Simulation summary

According to GGA-PBEsol, Pt6SiGe3 (space group C2/m) (+0.8% uniaxial strain along [100]) has a density of states within about 0.2 eV of the Fermi energy of 0.375 states/eV per atom, a strain energy of 0.457 meV/atom and a uniaxial stress (+ tensile, − compressive) of 1.095 GPa.
At the GGA-PBEsol level, tetragonal lithium calcium nitride (LiCaN) (space group P42/mmc, No. 131) shows a heat of formation of -0.7 eV atom⁻¹. As measured, LiCaN (Pnma) has a formation enthalpy of -217 kJ/mol, or -0.749 eV/atom (powder, high-temperature oxide melt drop solution calorimetry).
At the PET-MAD-S 1.6 (machine-learned potential) level, BeCdSeTe (space group Pmm2) shows a V/N of 25 Å3/atom.
According to r²SCAN, orthorhombic Ru2GeSb (space group Pmc21, No. 26) has a calculated E_g of 0.0 eV.
At the N12 level, Ga2AlNP2 (space group Imm2) shows a v_L (polycrystal) of 6.849 km/s, a transverse elastic wave velocity in the polycrystal of 3.876 km/s and an elastic Debye temperature θ_D of 506.6 K.
According to GGA-PBEsol, orthorhombic La2InSn3Al4 intermetallic (space group Amm2, No. 38) has a V/N of 24 Å3/atom.
At the HSE06 level, V4Rh (space group I4/m) shows a calculated E_g of 0.0 eV.
According to r²SCAN, monoclinic Ba2SrLa3N3O3 (space group Cm, No. 8) has a hole eff. mass (directional harmonic avg.) of 1.121 m_0, a frequency of the highest optical mode at Γ in the computed cell of 456.4 cm-1 and a mixing energy relative to BaLaNO and SrLaNO in the R3m structure of 3.871 meV/atom.
At the GGA-PBEsol level, tetragonal ordered Mg0.2Zn0.8S (space group I-4m2, No. 119) shows a heat of formation of -0.9 eV atom⁻¹.
According to r²SCAN, Ca4ZnSe5 (space group I-4m2) (remark: without LO-TO splitting) has a highest-frequency Γ mode without LO–TO splitting of 275 cm-1.
According to TM, CdPt5P (space group P4/mmm) has a V/N of 15 Å3/atom.
According to SCAN, BaRa2PbF8 (space group P4/mmm) has an effective mass of electrons of 1.04 m_0.
At the r²SCAN level, orthorhombic Sr2CdAsSb (space group Cmc21, No. 36) (+0.5% (010) biaxial strain) shows a lowest zone-center optical phonon frequency (negative if imaginary) of 51.00 cm-1.
At the r²SCAN level, B3 CaTe (at 1.5 gigapascals) shows a density of 3.301 g/cm³, a mean nearest-neighbour distance of 3.014 Å and a shortest distance between calcium and a neighbouring atom of 3.014 Å. When CaTe (B1, Fm-3m) at ambient pressure is measured, the density is 4.33 g/cm³.
At the WC level, aluminum nitride (AlN) (+0.75% shear deformation between [0001] and [1-100]) shows a strain energy of 0.206 meV/atom and a shearing stress of 0.830 GPa.
According to AM05, 4H-SiC ((10-10) in-plane biaxial strain of +3%, no out-of-plane cell relaxation) has a strain energy of 31.02 meV/atom and an average in-plane normal stress (+ tensile, − compressive) of 14.89 GPa.